{"formula": "A15 Nb3Pt", "sg": "Pm-3n", "case": "neutral Pt vacancy, 32-atom cell", "xc": "r²SCAN", "mean outward NN displacement Δr around the defect [angstrom]": -0.043, "maximum change in position of a host atom [angstrom]": 0.054}
{"formula": "α-GeSe", "case": "ultrathin sheet, layer count 3", "xc": "DFT-LDA", "conduction band minimum below the vacuum level [eV]": 3.93, "experimental value": "GeSe (Pnma): electron affinity 4.27 eV (ionisation energy less the band gap)"}
{"formula": "BN", "sg": "P-6m2, no. 187", "case": "ultrathin sheet, layer count 2", "xc": "r²SCAN+rVV10", "computed lowest direct bandgap [eV]": 5.238, "experimental value": "BN (hexagonal (h-BN), P63/mmc): smallest direct gap 6.4 eV (film, 300 K, photocurrent spectroscopy)"}
{"formula": "LiB2C4", "sg": "Cmmm, no. 65", "case": "neutral C_B defect, 28-site supercell, all Δμ = 0 relative to the elemental phases", "xc": "SCAN", "remark": "doubtful: it includes the strain energy of another functional's geometry", "energy of formation [eV]": -1.32}
{"formula": "InBP2 (11-20)", "sg": "R3m, no. 160", "case": "7.3 Å slab", "xc": "PBEsol+D3(BJ)", "computed lowest direct bandgap [eV]": 0.825}
{"formula": "PdNi3", "sg": "Pmmn, no. 59", "xc": "GGA-PBE", "net spin moment [Bohr magnetons per atom]": 0.58, "experimental value": "Ni0.75Pd0.25 (alloy, Fm-3m): saturation moment per atom 0.59 μB"}
{"formula": "Ge2Si3", "sg": "Imm2, no. 44", "case": "neutral V_Ge defect (site 4 of 4), supercell of 30 atoms", "xc": "r²SCAN+rVV10", "computed widest gap in the density of states around E_F [eV]": 0.210, "computed HOMO-LUMO gap [eV]": 0.000}
{"formula": "Cu3Co2IrMoW", "sg": "Pm, no. 6", "xc": "GGA-PBEsol", "formation enthalpy [eV atom⁻¹]": 0.13}
{"formula": "Al2InP3", "sg": "I-4m2, no. 119", "xc": "GGA-PBEsol", "a-axis length [angstrom]": 3.962, "c-axis lattice parameter [angstrom]": 16.81}
{"formula": "GaYO3 (0 0 1)", "sg": "C2/m, no. 12", "case": "12.0 Å slab", "xc": "HSE06@PBE", "IP [eV]": 7.79}
{"formula": "Hf6FeGa2", "sg": "P-62m", "case": "neutral Ga-on-Hf antisite (13-fold site), 27-atom cell", "xc": "GGA-PBEsol", "D(E) averaged from about 0.4 eV below to about 0.4 eV above E_F [states/eV per atom]": 0.916}
{"formula": "Na4PBr", "sg": "R-3m, no. 166", "case": "Te_Br defect, 1 of 4 replaced", "xc": "r²SCAN", "remark": "doubtful: the moment doesn't fit the electron count, so bands are partly filled on this k-mesh", "cell spin magnetic moment [Bohr magnetons]": 0.800, "maximum spin magnetic moment on a single atom [Bohr magnetons]": 0.109}